CuAlO2 in P3m1 by DFT (PBE) (remark: without LO-TO splitting) => highest Γ-point phonon frequency 779 1/cm [experiment: CuAlO2 (delafossite 3R, R-3m): highest zone-centre phonon 773 cm⁻¹ (powder, 300 K, Raman spectroscopy)]
Ga2In3P5 in Imm2, No. 44 by MACE-MPA-0 (machine-learned potential) (remark: without LO-TO splitting) => highest Γ-point phonon frequency 340 1/cm
La2BiF2Cl in P4mm by DFT (PBE) (remark: without LO-TO splitting) => highest Γ-point phonon frequency 258 1/cm
zinc-blende GaAs in F-43m, -2% biaxial strain in the (001) plane by MACE-MPA-0 (machine-learned potential) (remark: without LO-TO splitting) => highest Γ-point phonon frequency 255 1/cm [experiment: unstrained GaAs (F-43m): highest zone-centre phonon 267.5 cm⁻¹ (zone-centre TO phonon)]
PbBr2 in P42/mnm, No. 136 by PET-OMAD-S (machine-learned potential) (remark: without LO-TO splitting) => highest Γ-point phonon frequency 144 1/cm
Bi3SbSeTe5 in Cm, No. 8 by PET-OMat-S+D3(BJ) (machine-learned potential) (remark: without LO-TO splitting) => highest Γ-point phonon frequency 159 1/cm
BaPbZr2O6 in Pm by DFT (LDA) (remark: without LO-TO splitting) => highest Γ-point phonon frequency 788 1/cm
Co2NiAl6 in P-3m1, No. 164 by SevenNet-0 (machine-learned potential) (remark: without LO-TO splitting) => highest Γ-point phonon frequency 300 1/cm
Zr5CN4 in C2/m by MACE-MPA-0 (machine-learned potential) (remark: without LO-TO splitting) => highest Γ-point phonon frequency 523 1/cm
MgHgSe2 in P3m1, -0.75% uniaxial strain along [1-100] by SevenNet-l3i5 (machine-learned potential) (remark: without LO-TO splitting) => highest Γ-point phonon frequency 252 1/cm
zinc-blende InN, +3% biaxial strain in the (111) plane by WC (remark: without LO-TO splitting) => highest Γ-point phonon frequency 433 1/cm [experiment: InN (F-43m): highest zone-centre phonon 457 cm⁻¹ (film, Raman scattering)]
RhNiAl2 in P4/mmm, No. 123 by DFT (PBE) (remark: without LO-TO splitting) => highest Γ-point phonon frequency 385 1/cm
rock-salt ScN in Fm-3m by WC (remark: without LO-TO splitting) => highest Γ-point phonon frequency 309 1/cm [experiment: ScN (Fm-3m): highest zone-centre phonon 340.7 cm⁻¹ (film, spectroscopic ellipsometry)]
MoWS4, sheet by GFN1-xTB (tight binding) (remark: without LO-TO splitting) => highest Γ-point phonon frequency 433 1/cm
Cu3Au-type ScIr3 by DFT (PBE) (remark: without LO-TO splitting) => highest Γ-point phonon frequency 253 1/cm
WC-type NbN, +0.75% biaxial strain in the (0001) plane by DFT (LDA) (remark: without LO-TO splitting) => highest Γ-point phonon frequency 554 1/cm
ZnS in F-43m, No. 216, on the lattice of ZnSe by Stillinger-Weber (force field) (remark: without LO-TO splitting) => highest Γ-point phonon frequency 413 1/cm [experiment: unstrained ZnS (F-43m): highest zone-centre phonon 276.9 cm⁻¹ (inelastic neutron scattering at room temperature)]
InGa3As2Sb2 in Cmm2, No. 35, +2% biaxial strain in the (001) plane by SevenNet-0 (machine-learned potential) (remark: without LO-TO splitting) => highest Γ-point phonon frequency 192 1/cm
vacancy-ordered double perovskite Rb2SnCl6 by DFT (PBEsol) (remark: without LO-TO splitting) => highest Γ-point phonon frequency 299 1/cm [experiment: highest zone-centre phonon 318.2 cm⁻¹ (single crystal, 295 K, Raman)]
Ba3MgSn4O12 in Pmm2 by MACE-MPA-0 (machine-learned potential) (remark: without LO-TO splitting) => highest Γ-point phonon frequency 702 1/cm
Na3Bi in Fm-3m by PBEsol+SOC (remark: without LO-TO splitting) => highest Γ-point phonon frequency 152 1/cm
KScZr2O6 in Amm2, No. 38 by SevenNet-0 (machine-learned potential) (remark: without LO-TO splitting) => highest Γ-point phonon frequency 772 1/cm
Ge3N4 in P31c by PET-MAD-S 1.6 (machine-learned potential) (remark: without LO-TO splitting) => highest Γ-point phonon frequency 887 1/cm [experiment: Ge3N4 (Fd-3m): highest zone-centre phonon 856 cm⁻¹ (powder, Raman spectroscopy)]
AlHg in P-6m2, No. 187 by PET-MAD-S 1.6 (machine-learned potential) (remark: doubtful: it relaxed to a cell whose proportions differ from the given one's by over 8%; without LO-TO splitting) => highest Γ-point phonon frequency 238 1/cm
Al4P3As in Amm2, No. 38, -2.4% biaxial strain in the (001) plane by GFN1-xTB (tight binding) (remark: without LO-TO splitting) => highest Γ-point phonon frequency 400 1/cm
Heusler FeCo2In, at 6 GPa by PET-OMat-S (machine-learned potential) (remark: without LO-TO splitting) => highest Γ-point phonon frequency 247 1/cm
In3AlPAs3 in P3m1 by DFT (PBEsol) (remark: without LO-TO splitting) => highest Γ-point phonon frequency 410 1/cm
half-Heusler HfPtSn by PET-OMat-S (machine-learned potential) (remark: without LO-TO splitting) => highest Γ-point phonon frequency 162 1/cm
Li2PbSi in P63/mmc, No. 194 by DFT (PBEsol) (remark: without LO-TO splitting) => highest Γ-point phonon frequency 352 1/cm
SnSeTe, sheet, +2.4% biaxial strain in its plane by DFT (PBEsol) (remark: without LO-TO splitting) => highest Γ-point phonon frequency 211 1/cm
SrHfO3 in R3m, No. 160, at 5 GPa by SevenNet-l3i5 (machine-learned potential) (remark: doubtful; without LO-TO splitting) => highest Γ-point phonon frequency 599 1/cm
CdZnS2 in P3m1, No. 156, +0.5% biaxial strain in the (0001) plane by DFT (PBEsol) (remark: without LO-TO splitting) => highest Γ-point phonon frequency 333 1/cm